1. rock-salt LiBr (space group Fm-3m), at 5 GPa: PET-OMAD-S (machine-learned potential) (remark: without LO-TO splitting) ω_max(Γ) 247 cm⁻¹ [measured: LiBr (Fm-3m): highest zone-centre phonon = 171 cm⁻¹ (film, 295 K, far-infrared transmission minimum)]
2. zincblende mercury telluride, at a pressure of 4 GPa: PBEsol cell volume per atom 32 A^3/atom [measured: HgTe (F-43m) at ambient pressure: volume = 33.85 Å³/atom (diffraction)]
3. rhombohedral dibarium nitride (Ba₂N) (space group R-3m, no. 166), +2.25% [11-20]/[0001] shear strain: PBE density of states within about 0.2 eV of the Fermi energy 0.652 states/eV per atom, Fermi-surface average of vF 2.780 10⁵ m/s
4. cubic AuSn₃ (space group Pm-3m, no. 221): PET-OMAD-S (machine-learned potential) (remark: without LO-TO splitting) ω_max(Γ) 111 cm⁻¹